Calculated properties

With PBEsol0, we obtain for Sc2GaN3 (P-3m1, #164) (+1.2% equibiaxial strain in (0001)) a computed band gap of 2.52 eV.
With rVV10, we obtain for Si2SeCTe5 (P3m1, #156) a density of 5.534 g/cm³, a mean distance to the nearest neighbour of 2.756 Å, a lattice constant a of 4.005 Å, a lattice constant c of 16.96 Å and a mean distance from the Si site to its first shell of neighbours of 2.926 Å.
Calculations on NaEuTl2 (P4/mmm, #123) with SevenNet-l3i5 (machine-learned potential) yield a formation energy of -0.27 eV/atom.
Calculations on ZrTiNbN3 (Imm2) (-2.4% biaxial strain in the (001) plane) with PBE yield a density of states within about 0.2 eV of the Fermi level of 0.372 states/eV per atom.
With GW (G₀W₀@PBE), we obtain for 4H-silicon carbide a computed band gap of 3.06 eV. Measurements on it find a band gap of 3.26 eV (4H, below 5 K).
Calculations on cobalt monogermanide (Pm-3m, #221) with PBE yield a density of 8.701 g/cm³, a mean distance to the nearest neighbour of 2.536 Å, a lattice constant a of 2.928 Å and a mean distance from the Co site to its 8 nearest neighbours of 2.536 Å. Experimentally, CoGe (Ni3Sn4 type, C2/m) has a density of 8.24 g/cm³ (pycnometric).
With LAK, we obtain for LiAg2PS4 (I-42m, #121) (remark: doubtful: it includes the strain energy of another functional's geometry) a formation energy of -0.58 eV/atom.
Calculations on zinc-blende gallium(III) phosphide with LDA (remark: without LO-TO splitting) yield a highest zone-center phonon of 366 cm-1. As measured, it has a highest zone-centre phonon of 367 cm⁻¹ (zinc blende, Raman spectroscopy).
With r2SCAN, we obtain for InGa2PAs2 (Imm2) a bulk modulus of 71 GPa.
Calculations on Na2HCl (R-3m) with PBE yield a lattice constant a of 3.775 Å, a lattice constant c of 18.51 Å, a density of 1.798 g/cm³, a mean distance to the nearest neighbour of 2.623 Å, a shortest distance from Na to its first shell of neighbours of 2.573 Å and a longest distance from Na to its first shell of neighbours of 2.775 Å.
Calculations on Ti4Co7Ge6 (Im-3m, #229) with LDA yield a lattice constant a of 7.488 Å, a density of 8.224 g/cm³ and a mean distance to the nearest neighbour of 2.412 Å.
Calculations on TiCo2Al (P4/mmm, #123) (uniaxial strain ∥ [001]: -4.5%, transverse dimensions constant) with LDA yield a magnetic moment of 0.00 μB/atom. When unstrained TiCo2Al (Fm-3m) is measured, the saturation moment per atom is 0.1875 μB (5 K, SQUID magnetometry).